First-principles data

crystal & space group & case & method & result & measured \\
\hline
chalcopyrite CdSnSb$_{2}$ & - & - & r2SCAN+rVV10 & incompressibility 45 GPa & - \\
Ac1 Ag1 Bi2 (102) surface & P4/nmm & - & r2SCAN+rVV10 & work function Φ 3.72 eV & - \\
K2 Ni1 O2 & I4/mmm & - & r2SCAN+U & incompressibility 34 GPa & - \\
Al1 Nb1 O6 Ti1 & Pc & - & r²SCAN & net magnetic moment μ 0.00 Bohr magnetons per atom & - \\
Cd2ZnSe3 & Imm2 & - & HSE06 & calculated minimum vertical gap between the valence and conduction bands 1.67 eV & Cd2ZnSe3 (alloy, P63mc): band gap = 1.99 eV (295 K, photoluminescence) \\
layered LiNbO$_{2}$ & - & - & the RPA on formation and cohesion (on r2SCAN's orbitals) & E$_{coh}$ (RPA) 5.90 eV atom⁻¹; ACFDT-RPA formation energy -2.572 eV atom⁻¹ & - \\
TiBe & Pm-3m & - & r²SCAN & G-modulus 83 GPa; tensile modulus 205 GPa & - \\
Al4SiO8 & C2/m & - & HSE06 & calculated minimum vertical gap between the valence and conduction bands 6.68 eV & Al4SiO8 (mullite, Pbam): band gap = 7.7 eV (single crystal, electron energy loss) \\
Ca2TiO4 & I4/mmm & - & r²SCAN & net magnetic moment μ 0.00 Bohr magnetons per atom & - \\
Cl1 Cr1 S1 & Pmmn & - & r2SCAN+rVV10 & ρ 3.32 g/cm³; E$_{hull}$ (compound itself excluded from the hull) 0 meV/atom; cohesive energy E$_{c}$ 4.01 eV atom⁻¹ & - \\
Eu2ZnGe3 & P63/mmc & (10-12) surface & r²SCAN & work function Φ 3.16 eV & - \\
C6H14N4 & P21/c & (010) surface & r2SCAN+rVV10 & γ$_{surf}$ 0.17 J m⁻² & - \\
Ac1 As1 & Fm-3m & - & HSE06 & calculated VBM–CBM gap 0.44 eV & - \\
Co2 Hf4 In4 Sn1 & P2/m & - & r²SCAN & volume per atom 19.9 Å³/atom & - \\
P1 Si1 & C2/m & - & derived from diffusion Monte Carlo on cohesion (with LDA's fixed nodes) and from the RPA on formation and cohesion (on r2SCAN's orbitals) & cohesive-energy deficit in the random-phase approximation (RPA) 0.09 eV atom⁻¹ & - \\
C1 K2 N2 & C2/m & - & HSE06 & calculated minimum vertical gap between the valence and conduction bands 4.74 eV & - \\